* hexagonal Al1 Ir3 Pr2 (P63/mmc): DFT-r2SCAN average surface energy of the equilibrium crystal shape 1.55 J m⁻², dominant facet family's share of the equilibrium crystal shape (ECS) area 39 %, Wulff shape flatness 1.09, elongation of the Wulff polyhedron 1, Wadell sphericity of the Wulff polyhedron 0.96, formation energy of a 5 nm nanoparticle -0.598 eV atom⁻¹
* NaSbSe2 (R-3m): DFT-r2SCAN modulus of elasticity in shear 25 GPa, Young's modulus of elasticity 62 GPa
* monoclinic Hg1 Se3 Zn2 (Cc): a search for surface states (r²SCAN+rVV10) (remark: may differ on a face or cut of like energy) computed band gap narrowing due to unoccupied surface states 0.00 eV, computed extent of occupied surface states into the band gap 0.03 eV, computed combined extension of occupied and unoccupied surface states into the gap 0.03 eV
* hexagonal Bi3 Ni1 Th5 (P63/mcm), (0001) face, no spin: DFT-r2SCAN workfunction 3.08 eV
* ThCr2Si2-type SmCo2Si2, (105) face, no spin: DFT-PBEsol workfunction 3.60 eV
* Mg2ScTaO6 (R3): DFT-r2SCAN B_0 173 GPa
* orthorhombic Be31 O32 Zn1 (Fmm2): DFT-r2SCAN heat of formation -2.90 eV atom⁻¹
* orthorhombic Ga2 Y3 Zn1 (Cmcm): DFT-r2SCAN mean atomic volume 23.8 Å³ per atom
* trigonal Ca2 K2 O7 Si2 (P-31m): r²SCAN+rVV10 modulus of elasticity in shear 55 GPa, Young's modulus of elasticity 140 GPa
* triclinic La1 Nb1 O6 Te1 (P-1), (101) face: DFT-r2SCAN (remark: perhaps lowered by a distortion) specific surface energy 0.65 J m⁻²
* Y8BiSc18N27 (P-3m1): r²SCANh mean atomic volume 12.5 Å³ per atom
* monoclinic Ga3 Pd1 Zr2 (Cm), neutral Pd-site vacancy (V(Pd)), Pd-rich: DFT-r2SCAN E_f 2.09 eV
* trigonal Br2 Cl1 Rb3 (P-3m1): DFT-HSE06 computed band gap 5.72 eV
* tetragonal Ba16 Hf7 O32 W1 (P4/mmm): DFT-PBEsol magnetic moment 0.00 μB per atom
* tetragonal Be8 Ge4 P16 Si3 W1 (I-4): DFT-HSE06 computed band gap 0.58 eV
* orthorhombic Al2 N1 Sc4 (Cmmm): r²SCAN+rVV10 crystal density 3.30 g/cm3, cohesive energy 5.10 eV atom⁻¹, DOS at the Fermi level 0.644 per eV per atom
* Pb7Bi4Se13 (C2/m): r²SCAN+rVV10 computed minimum direct band gap 0.77 eV; vs measured: band gap = 0.23 eV (diffuse reflectance)
* Zn3Te2Se (Cc), interstitial Li: r²SCAN+rVV10 volume change on inserting one Li atom 18.2 Å^3, total magnetic moment of the cell with one extra Li atom relative to the pristine cell 0.00 μB
* clausthalite (PbSe), (110) face: RPBE adsorption energy of atomic oxygen at the GGA-RPBE level 1.93 eV, RPBE-calculated adsorption energy E_ads for CO -0.02 eV, RPBE-calculated ΔE_ads(O) − ΔE_ads(CO) 1.96 eV
* hexagonal NiSe (P63/mmc), no spin: r²SCAN+rVV10 computed band gap 0.00 eV
* CuAl3P2Se2 (P-4m2): derived from a search for surface states (r²SCAN+rVV10) bulk bandgap retention at the surface with a semilocal functional 99 %
* tetragonal Ag3 Pd1 (I4/mmm): DFT-r2SCAN crystal density 10.76 g/cm3, ΔE vs. competing phases 0 meV atom⁻¹, cohesive energy 3.25 eV atom⁻¹, DOS at the Fermi level 0.26 per eV per atom
* orthorhombic N1 Sc2 Zn1 (Cmcm): DFT-PBEsol magnetic moment 0.00 μB per atom
* tetragonal Ru3 Si1 (P4/mmm), dilute limit of Mg doping: DFT-r2SCAN Mg solution energy E_sol -0.58 eV, solution energy of Mg referenced to its chemical potential at saturation 0.41 eV, ΔV per Mg atom 3.1 Å^3